First-principles data

* titanium(III) oxide chloride (TiOCl) [Pmmn, No. 59]: RPBE (remark: it relaxed far from the starting structure) cell volume per atom 20.6 Å³/atom; vs measured: volume 17.14 Å³/atom (diffraction)
* Mo4O15Y2 [P21/c, No. 14]: rev-vdW-DF2 cell volume per atom 15.9 Å³/atom; vs measured: volume 15.79 Å³/atom (293 K, diffraction)
* GaKSe4Sn [I222, No. 23]: DFT (LDA) cell volume per atom 28.3 Å³/atom
* tantalum(V) chloride (TaCl5) [C2/m, No. 12]: optB86b-vdW cell volume per atom 26.3 Å³/atom; vs measured: volume 26.38 Å³/atom (193 K, diffraction)
* alpha-Bi2O2(SeO3) [Aem2]: DFT (r2SCAN) cell volume per atom 16.2 Å³/atom; vs measured: volume 15.91 Å³/atom (293 K, diffraction)
* Ni3Sn-type lanthanum trialuminide [P63/mmc, No. 194]: BEEF-vdW cell volume per atom 22.4 Å³/atom
* L12 FePd3: vdW-DF3-opt2 cell volume per atom 14.3 Å³/atom
* α-trilithium nitride: PET-OMATPES (a learned potential that was trained on r²SCAN), at its own relaxed structure and not DFT's cell volume per atom 10.9 Å³/atom; vs measured: volume 11.36 Å³/atom (diffraction)
* cubic CaZrO3 [Pm-3m]: DFT (r2SCAN) cell volume per atom 13.9 Å³/atom; vs measured: volume 12.99 Å³/atom (diffraction)
* chalcopyrite CdGeP2 [I-42d]: SCAN cell volume per atom 22.3 Å³/atom; vs measured: volume 22.15 Å³/atom (diffraction)
* tetragonal Mo5Si3 [I4/mcm]: DFT (PBEsol) cell volume per atom 14.1 Å³/atom; vs measured: volume 14.17 Å³/atom (diffraction)
* fluorite-type barium difluoride: MS2 cell volume per atom 19.7 Å³/atom; vs measured: volume 19.86 Å³/atom (diffraction)
* wurtzite cadmium monosulfide [P63mc, No. 186]: revTPSS cell volume per atom 25.6 Å³/atom; vs measured: volume 25.12 Å³/atom (diffraction)
* Pd2Si [P-62m]: DFT (r2SCAN) cell volume per atom 14.1 Å³/atom; vs measured: volume 13.94 Å³/atom (diffraction)
* cerium tritelluride (CeTe3) [Cmcm, No. 63]: HSE06+D3 cell volume per atom 29.2 Å³/atom; vs measured: CeTe3 (Ama2): volume 31.13 Å³/atom (diffraction)
* Re4Si7 [Cm, No. 8]: HSE06+D3 cell volume per atom 13.1 Å³/atom
* NdGaO3 [Pnma]: optB88-vdW cell volume per atom 11.9 Å³/atom; vs measured: volume 11.44 Å³/atom (diffraction)
* Tl2Hg3S4 [C2/c]: PBE+D3 cell volume per atom 25.8 Å³/atom; vs measured: volume 25.07 Å³/atom (293 K, diffraction)
* alpha-Ti [P63/mmc]: DFT (PBE) cell volume per atom 17.4 Å³/atom; vs measured: volume 17.66 Å³/atom (diffraction)
* wurtzite MgTe [P63mc]: hybrid DFT (HSE06) cell volume per atom 33.8 Å³/atom; vs measured: volume 33.00 Å³/atom (diffraction)
* tetragonal dimanganese antimonide [P4/nmm, No. 129]: PET-OMATPES (a learned potential that was trained on r²SCAN), at its own relaxed structure and not DFT's cell volume per atom 18.5 Å³/atom; vs measured: volume 18.17 Å³/atom (diffraction)
* CsCl-type IrSc: hybrid DFT (HSE06) cell volume per atom 16.5 Å³/atom; vs measured: volume 16.48 Å³/atom (diffraction)
* La3Si2 [P4/mbm, No. 127]: DFT (PBEsol) cell volume per atom 26.8 Å³/atom
* Heusler HfInPd2: vdW-DF-cx cell volume per atom 17.2 Å³/atom
* B1 magnesium monosulfide: DFT (PBEsol) cell volume per atom 17.4 Å³/atom; vs measured: volume 17.61 Å³/atom (diffraction)
* terbium orthoferrite (TbFeO3) [Pnma, No. 62]: r²SCAN+D3 cell volume per atom 11.2 Å³/atom; vs measured: volume 11.39 Å³/atom (diffraction)
* zinc-blende boron monophosphide: DFT (r2SCAN) cell volume per atom 11.7 Å³/atom; vs measured: volume 11.77 Å³/atom (diffraction)
* PtHg2 [P4/mmm]: AM05 cell volume per atom 21.8 Å³/atom; vs measured: volume 21.33 Å³/atom (diffraction)
* sursassite Al3H3Mn2O14Si3: revTPSS cell volume per atom 9.2 Å³/atom; vs measured: volume 9.33 Å³/atom (diffraction)
* barite-type barium chromate(VI): revPBE+D3 cell volume per atom 15.8 Å³/atom; vs measured: volume 15.38 Å³/atom (diffraction)
* MgFe2O4 [Imma]: DFT (LDA) cell volume per atom 9.7 Å³/atom; vs measured: MgFe2O4 (P4122): volume 9.98 Å³/atom (diffraction)
* disodium sulfite (Na2SO3) [P-3, No. 147]: r²SCAN+D3 cell volume per atom 12.7 Å³/atom; vs measured: volume 13.10 Å³/atom (diffraction)